First-principles data

* LaNiBi in F$\bar{4}$3m: DFT (r2SCAN) formation energy -0.8 eV/atom
* ordered Sn$_{0.75}$Ge$_{0.25}$S$_{2}$ in P1: hybrid DFT (HSE06) average volume per atom 29 Å3/atom
* Cu$_{2}$Sn$_{2}$AsBiSb$_{2}$ in C2: DFT (r2SCAN) frequency of the lowest Γ-point optical mode (negative values denote imaginary frequencies) 43.88 cm^-1
* CaLaN$_{4}$ in C2: DFT (r2SCAN) EPC constant λ 0.478, electronic mean free path ℓ at 300 K 5.072 nm
* Ga2AlNP2 in I-4m2, +3% uniaxial strain along [001]: PBEsol+D3(BJ) energy difference ΔE with respect to the unstrained lattice 4.688 meV/atom, uniaxial stress σ (positive in tension) 3.245 GPa
* YAu$_{2}$Mg$_{2}$ in I4/mmm: DFT (r2SCAN) computed VBM–CBM gap 0.0 eV
* MgTaCu$_{2}$ in P4/mmm: HSE03 D(E) averaged from about 0.2 eV below to about 0.2 eV above E$_{F}$ 0.500 states/eV per atom, average v$_{F}$ 6.349 10⁵ m/s
* MoS$_{3}$ in Imma, -1% (001) biaxial strain: DFT (r2SCAN) d$_{max}$ from Mo to its first coordination shell 2.394 angstrom, lattice strain perpendicular to the (001) planes 1.377 %
* PbSi2CGe2 in Imm2, on the lattice of SnSi2CGe2: hybrid DFT (HSE06) D(E) averaged from about 0.2 eV below to about 0.2 eV above E$_{F}$ 0.184 states/eV per atom
* ZrMoSe$_{3}$Te in P3m1: r2SCAN+rVV10 formation energy -0.9 eV/atom
* tetragonal Cu$_{2}$CdGeSe$_{4}$, uniaxial [100] strain of +0.8%: DFT (PBEsol) energy difference ΔE with respect to the unstrained lattice 0.182 meV/atom, uniaxial stress σ (positive in tension) 0.329 GPa
* Cs2K2OIBr in I4mm, on the lattice of Cs2Rb2OIBr: DFT (PBEsol) computed VBM–CBM gap 1.4 eV
* Sr2LuPO6 in Fm-3m: DFT (PBEsol) low-frequency dielectric constant 21
* Cu2HgSnSe3Te in Cm, -1% biaxial strain in the (010) plane: MS-PBEl D(E) averaged from about 0.2 eV below to about 0.2 eV above E$_{F}$ 0.077 states/eV per atom
* CrGa$_{2}$O$_{4}$ in P$\bar{3}$m1: DFT-LDA magnetization M 0.5 Bohr magnetons per atom
* Ba$_{3}$Pd$_{3}$Zn$_{3}$CdSi$_{2}$ in Cm: MACE-MPA-0 (machine-learned potential) frequency of the lowest Γ-point optical mode (negative values denote imaginary frequencies) 31.08 cm^-1
* ordered Mg$_{0.5}$Zn$_{0.5}$S in R3m, biaxially strained by -4.5% in the (0001) plane, cell otherwise fixed: AM05 energy difference ΔE with respect to the unstrained lattice 45.05 meV/atom, half-trace of the in-plane stress tensor (compression negative) -8.174 GPa
* Sc$_{2}$PbZrO$_{6}$ in R3: DFT (PBEsol) average volume per atom 13 Å3/atom
* Pb3S2Se in Immm: rVV10 (remark: doubtful) hole conductivity effective mass (directional harmonic mean) 0.136 m_0
* GaNbO$_{4}$ in C2/m: DFT (PBEsol) computed VBM–CBM gap 3.6 eV
* AgGa$_{2}$AsSe$_{2}$ in I$\bar{4}$m2: DFT (PBEsol) frequency of the lowest Γ-point optical mode (negative values denote imaginary frequencies) 35.80 cm^-1, average lattice thermal conductivity at 300 K 2.510 W/mK, lattice contribution to the thermal conductivity normal to the c axis at 300 K 3.119 W/mK, lattice thermal conductivity (κ$_{xx}$ + κ$_{yy}$ + κ$_{zz}$)/3 at 300 K with one isotope per element 2.530 W/mK
* ordered Rb$_{1.5}$K$_{0.5}$O in P$\bar{4}$m2: TASK hole conductivity effective mass (directional harmonic mean) 3.702 m_0
* ordered GaP$_{0.25}$As$_{0.5}$Sb$_{0.25}$ in I$\bar{4}$, uniaxial [110] strain of -1%: LC-ωPBE average volume per atom 22 Å3/atom
* ZnP2 in Pna21, on the lattice of HgP2: DD-RSH-CAM computed min. direct gap 2.510 eV [experimental value: unstrained ZnP2 (P41212): smallest direct gap 2.46 eV (optical spectra)]
* GaN, +1% (11$\bar{2}$0) biaxial strain: DFT (PBEsol) (remark: without LO-TO splitting) ω$_{max}$(Γ) 663 cm^-1 [experimental value: unstrained GaN (P63mc): highest zone-centre phonon 692 cm⁻¹ (300 K, inelastic x-ray scattering)]
* K2BaMo2O8 in R-3m: DFT (PBEsol) average volume per atom 17 Å3/atom
* cubic GeTe: hybrid DFT (HSE06) average volume per atom 26 Å3/atom [experimental value: volume 27.27 Å³/atom (diffraction)]
* rocksalt CsF: HSE06@PBE computed VBM–CBM gap 7.4 eV [experimental value: band gap 10.0 eV]
* Y$_{2}$SiS in R$\bar{3}$m: DFT (PBEsol) (remark: without LO-TO splitting) ω$_{max}$(Γ) 333 cm^-1
* Mg2Si2PSb2As in C2: DFT (r2SCAN) computed VBM–CBM gap 1.0 eV
* Ba$_{3}$HgN$_{2}$O in P4/mmm: DFT (PBEsol) bulk modulus 62 GPa
* SrMn$_{2}$Bi$_{2}$ in I4/mmm, at a pressure of 0.5 GPa: PBEsol+SOC D(E) averaged from about 0.2 eV below to about 0.2 eV above E$_{F}$ 0.172 states/eV per atom, maximum atom-resolved spin moment 3.822 μ_B, maximum on-site orbital magnetic moment (absolute value) 0.095 μ_B